Within r²SCAN, μ-Nb7Ni6 is found to have a bulk modulus K of 207 GPa.

Within r2SCAN, harmonic, ilmenite-type LiNbO3 in R-3 is found to have a minimum optical phonon frequency at q = 0 (r2SCAN, imaginary given as negative) of 174 1/cm, an ω_max(Γ) (r2SCAN, no LO-TO splitting) of 789 1/cm, a lowest phonon frequency at cell-doubling wave vectors from r2SCAN (negative values denote imaginary modes) of 53 1/cm, a r²SCAN minimum phonon frequency (negative if imaginary, otherwise set to 0) of 0 1/cm, a r²SCAN maximum phonon frequency ω_max of 824 1/cm and an average phonon frequency ⟨ω⟩ calculated with r2SCAN of 369 1/cm. Experiment gives LiNbO3 (R-3) a highest zone-centre phonon of 738 cm⁻¹ (powder, Raman scattering).

HfCoSn in F-43m (treated as non-magnetic) was studied in r²SCAN, where its formation energy per atom equals -0.3 eV atom⁻¹.

Sc2Mo2C3 in C2/m was studied in r²SCAN, where its net magnetization equals 0.0 μB per atom.

Er2MgSe4 spinel was studied in r2SCAN+rVV10, where its shear modulus equals 22 GPa and its modulus of elasticity in tension equals 58 GPa.

A F_i center in GeAsTe2 in P4/mmm was studied in r2SCAN+rVV10 (remark: for that concentration alone, with the framework broken), where its binding energy of an extra fluorine atom to the host lattice equals 2.68 eV.

Within r²SCAN, Zn6Ti36BN24 in Cm (no spin) is found to have a formation energy per atom of -1.5 eV atom⁻¹.

Y4CuTe in Pnma was studied in r2SCAN+rVV10, where its formation energy per atom equals -0.6 eV atom⁻¹.

perovskite LuGaO3 in Pnma was studied in r²SCAN, where its formation energy per atom equals -3.0 eV atom⁻¹.

Within r²SCAN, a V_N^0 center in Zr5TaN6 in C2/m is found to have a change in total cell magnetization due to one vacancy of 0.00 μB.

Within the study of a defect in HSE06 (with r2SCAN's lattice and size correction), a H_i center in antifluorite Li2Se is found to have a HSE06 donor charge transition level below the conduction band minimum of 1.73 eV, a HSE06 defect acceptor level above the VBM of 2.09 eV, an ionisation energy of the defect's deepest level with respect to the nearer band edge (HSE06) of 1.73 eV and an E_f(H_i⁺, EF = E_VBM) from HSE06 referenced to H2(g) of 0.42 eV.

Within r2SCAN+rVV10, La2MoO6 in I-42m is found to have a mean atomic volume of 16 A^3/atom. Experimentally, it has a volume of 14.85 Å³/atom (diffraction).

Within r²SCAN, the Tl5Pb(131) surface in Cmmm is found to have a workfunction of 3.7 eV.

La7Ti8RuSb8O48 in C2 was studied in r2SCANh, where its formation energy per atom equals -2.7 eV atom⁻¹.

Within r²SCAN, Mn2Mo3O8 in P63mc is found to have a min ω_opt(Γ) of 60 1/cm.

the V3Zn(211) surface in Pm-3n was studied in RPBE, where its adsorption energy of atomic nitrogen at the GGA-RPBE level equals -2.55 eV.

La3Zn2 in I4/mmm was studied in r²SCAN (remark: the magnetic order is undecided), where its largest atom-resolved magnetic moment equals 0.18 μB, its magnetization equals 0.04 T, its magnitude of the spin polarization at the Fermi level equals 17 % and its lowest energy among non-FM spin configurations, referenced to FM equals 3 meV per magnetic atom.

Ba16Mn7CrO32 in C2/m was studied in r2SCANh (remark: the magnetic order is undecided), where its net magnetization equals 0.0 μB per atom.

Within the study of adsorption in HSE06+D4 (starting from r2SCAN's structures), the Nb2B3(131) surface in Cmcm is found to have a HSE06+D4 adsorption energy of hydrogen of -0.72 eV, a ΔE_ads(CO) at the HSE06-D4 level of -1.92 eV and a ΔΔE_ads(H − CO) with the D4-corrected HSE06 hybrid functional of 1.19 eV.

ordered GaSb0.75As0.25 in I-42m was studied in r2SCANh, where its formation energy per atom equals -0.3 eV atom⁻¹.

Within r2SCAN+rVV10, SmRhBi in Pnma is found to have a mean atomic volume of 23 A^3/atom.

CaSn(BO3)2 in R-3 was studied in r2SCAN+rVV10, where its formation energy per atom equals -2.7 eV atom⁻¹.

Sr2MgUO6 in P21/c was studied in r²SCAN, where its formation energy per atom equals -3.3 eV atom⁻¹.

NaNiPt2O6 in C2/m was studied in r²SCAN (remark: the magnetic order is undecided), where its net magnetization equals 0.0 μB per atom.